formula	symmetry	case	method	remark	result	experiment
ordered Sc<sub>0.6</sub>Ga<sub>0.4</sub>N	R-3m, No. 166	-	DFT (PBE)	doubtful: it includes the strain energy of another functional's geometry	formation energy -1.2 eV/atom	-
ordered InSe<sub>0.5</sub>S<sub>0.5</sub>	P-6m2, No. 187	P-6m2 order with 0% unlike pairs	r2SCAN+D3(BJ)-ATM	-	volume 28 Å³/atom	-
Sn3SiC4	Amm2	Ima2 order	MACE-MPA-0 (machine-learned potential)	-	volume 15 Å³/atom	-
face-centered cubic gold	-	-	DFT (PBE)	-	volume 18 Å³/atom	volume = 16.96 Å³/atom (diffraction)
ordered Ga<sub>1.5</sub>Al<sub>0.5</sub>O<sub>3</sub>	Cm, No. 8	+1% biaxial strain in the (100) plane	PBE+SOC	-	hole mass (harmonic mean over directions) 3.528 m_e	-
ordered K<sub>1.5</sub>Li<sub>1.5</sub>Bi	P-6m2, No. 187	-	DFT (PBEsol)	doubtful: the gap is so narrow that the bands may be inverted	hole mass (harmonic mean over directions) 0.173 m_e	-
AlIn<sub>3</sub>Sc<sub>3</sub>N<sub>7</sub>	Cm, No. 8	+3% biaxial strain in the (001) plane	DFT (PBEsol)	-	energy relative to the unstrained cell 25.24 meV/atom; mean in-plane stress, positive in tension 11.57 GPa	-
TiOCl	-	sheet	AM05	-	density of states within about 0.2 eV of the Fermi level 0.497 states/eV per atom	-
MgKSb	P4/nmm, No. 129	-	PET-OMat-S (machine-learned potential)	-	bulk modulus 22 GPa	-
ordered Cd<sub>0.5</sub>Zn<sub>0.5</sub>SnO<sub>3</sub>	R3, No. 146	-2.25% biaxial strain in the (10-10) plane	HSE06@PBE	-	calculated band gap 3.0 eV	-
rocksalt lithium chloride	Fm-3m, No. 225	-2% biaxial strain in the (001) plane	PBE+D3(BJ)	-	energy relative to the unstrained cell 4.344 meV/atom; mean in-plane stress, positive in tension -1.880 GPa	-
TaVO5	P21/m	+1.2% biaxial strain in the (001) plane	DFT (PBEsol)	-	volume 13 Å³/atom	unstrained TaVO5 (Pnma): volume = 16.19 Å³/atom (diffraction)
TaTiCSi	R3m, No. 160	at 6 GPa	DFT (PBEsol)	-	density of states within about 0.2 eV of the Fermi level 0.560 states/eV per atom; mean Fermi velocity 4.520 10⁵ m/s	-
HfSiS	P4/nmm	-	r2SCAN+rVV10	without LO-TO splitting	highest zone-center phonon 367 cm-1	-
HfSO<sub>5</sub>	Pnma, No. 62	-	SevenNet-l3i5 (machine-learned potential)	-	volume 16 Å³/atom	-
Mg<sub>2</sub>Si (magnesium silicide)	Fm-3m, No. 225	-	DFT (r2SCAN)	-	volume 21 Å³/atom	volume = 21.34 Å³/atom (diffraction)
AuCl (gold(I) chloride)	Fm-3m, No. 225	-	DFT (PBEsol)	-	density 9.604 g/cm³; mean distance to the nearest neighbour 2.719 Å; lattice constant a 5.437 Å; mean distance from the Au site to its 6 nearest neighbours 2.719 Å	AuCl (tetragonal, I41/amd): density = 7.81 g/cm³
TiSiO4	Cmmm	-	DFT (r2SCAN)	-	electron effective mass 0.92 m_e	-
Nb<sub>3</sub>C<sub>2</sub>	P6<sub>3</sub>/mmc, No. 194	-	DFT (PBEsol)	-	density 7.708 g/cm³; mean distance to the nearest neighbour 2.158 Å; lattice constant a 3.124 Å; lattice constant c 15.44 Å; mean distance from the Nb site to its first shell of neighbours 2.189 Å	-
double perovskite AgRb<sub>2</sub>SbCl<sub>6</sub>	-	on the lattice of Cs2AgSbCl6	HSE06@PBE	-	calculated band gap 2.2 eV	-
ordered Cd<sub>0.5</sub>Zn<sub>0.5</sub>Te	P-4m2, No. 115	-	revPBE+D3	-	volume 32 Å³/atom	-
C (carbon)	Ia-3, No. 206	-1.2% biaxial strain in the (110) plane	DFT (PBEsol)	-	electron effective mass 0.43 m_e	unstrained C (diamond, Fd-3m): electron mass = 0.386 m_e (single crystal, conductivity, time-resolved cyclotron resonance)
BiOI (bismuth oxyiodide)	Pnma, No. 62	-	PBE+D3(BJ)	-	hole mass (harmonic mean over directions) 0.790 m_e	-
SnSi2CGe2	P3m1	-	DFT (PBEsol)	-	formation energy 0.5 eV/atom	-
ordered Ge<sub>0.4</sub>Si<sub>0.6</sub>	R3m, No. 160	-	GFN1-xTB (tight binding)	-	volume 23 Å³/atom	-
Eu2GeSe4	P21	-	PBE+U	-	volume 29 Å³/atom	volume = 28.02 Å³/atom (diffraction)
zincblende Si<sub>0.5</sub>Ge<sub>0.5</sub>	-	-	DFT (r2SCAN)	-	energy relative to the P3m1 structure -5.58 meV/atom	-
ordered Sr<sub>0.5</sub>Ca<sub>0.5</sub>SnO<sub>3</sub>	I-42m, No. 121	-	SevenNet-l3i5 (machine-learned potential)	-	lowest optical phonon at the zone centre (negative if imaginary) -143.2 cm⁻¹	-
4H-ZnS	P63mc	started as P63mc (form 2)	PET-OMat-S+D3(BJ) (machine-learned potential)	-	volume 19 Å³/atom	volume = 19.81 Å³/atom (4-layer polytype, diffraction)
Cs2TaNbO6	Pmm2, no. 25	-3.6% biaxial strain in (001), no Poisson relaxation	rSCAN	-	calculated smallest direct gap 3.011 eV	-
Sr2GaSbO6	P4/mmm	-	DFT (PBE)	-	electron effective mass 0.17 m_e	-
HfAl<sub>2</sub>SrO<sub>6</sub>	R32, No. 155	-	DFT (LDA)	-	electron effective mass 0.73 m_e	-